Compound, Symmetry, Case, Functional, Result, observed
hexagonal Ta₂MoN₃ (tantalum molybdenum nitride), P6̄2c, -, r²SCAN, lowest q = 0 optical phonon frequency ν_opt (minus sign if imaginary) 141.5 cm-1, -
D03 Fe₃Ga, -, at a pressure of 2 GPa, HISS, volume per atom 12.6 Å³/atom, Fe3Ga (Pm-3m) at ambient pressure: volume 12.45 Å³/atom (diffraction)
monoclinic ordered La₂GaSn₁.₅Ge₁.₅, C2, -, HISS, volume per atom 26.0 Å³/atom, -
SrZrF6, Fm-3m, -, HSE, calculated band gap 9.34 eV, -
Heusler ScPd₂Sn, Fm3̄m, uniaxial strain ε = +1% along [001], r²SCAN, phonon resistivity ρph perpendicular to c at room temperature 48.48 micro-ohm cm; ρph(300 K) along c 46.63 micro-ohm cm; electron-phonon mass enhancement parameter λ 0.770; electronic mean free path at room temperature 3.648 nm, "unstrained ScPd2Sn (Fm-3m): electron–phonon coupling constant 0.52 (polycrystal, by McMillan's formula, inverted McMillan formula from Tc and the Debye temperature); unstrained ScPd2Sn (Fm-3m): resistivity 86.38 μΩ cm (polycrystal, 300 K, ac van der Pauw four-probe)"
fluorite CeO₂, -, uniaxial strain ε = +0.75% along [001], SOGGA, strain energy per atom 0.607 meV atom⁻¹; tension-positive uniaxial stress 2.305 GPa, -
tetragonal BiCuSeO, P4/nmm, -, GGA-PBEsol, lowest q = 0 optical phonon frequency ν_opt (minus sign if imaginary) 52.45 cm-1; average lattice thermal conductivity at room temperature 1.662 W/m-K; lattice contribution to the thermal conductivity normal to the c axis at room temperature 2.082 W/m-K; c-axis component of the lattice thermal conductivity tensor at room temperature 0.823 W/m-K; lattice thermal conductivity (κxx + κyy + κzz)/3 at room temperature with one isotope per element 1.664 W/m-K, "thermal conductivity 0.9 W/(m K) (298 K, lattice part), thermal conductivity 0.52 W/(m K) (298 K, lattice part, undoped), thermal conductivity 0.52 W/(m K) (298 K, lattice part, undoped, electronic part subtracted via Wiedemann-Franz)"
cubic HfZr₃CN₃, Pm3̄m, -, HSE, bulk modulus B 270 GPa, -
Au2Pb2BiSb, P-4m2, -, AM05, mixing energy relative to AuPbSb and AuPbBi in the F4̄3m structure 0.327 meV atom⁻¹, -
cubic Sc₄RuIr₃ intermetallic, Im3̄m, -, GGA-PBEsol, calculated band gap 0.00 eV, -
tetragonal Mo₂RuNi intermetallic, P4/mmm, -, GGA-PBEsol, lowest q = 0 optical phonon frequency ν_opt (minus sign if imaginary) 144.2 cm-1, -
tetragonal MnRu intermetallic, P4/mmm, -, DFT-LDA, magnetization M 0.00 μ_B/atom, -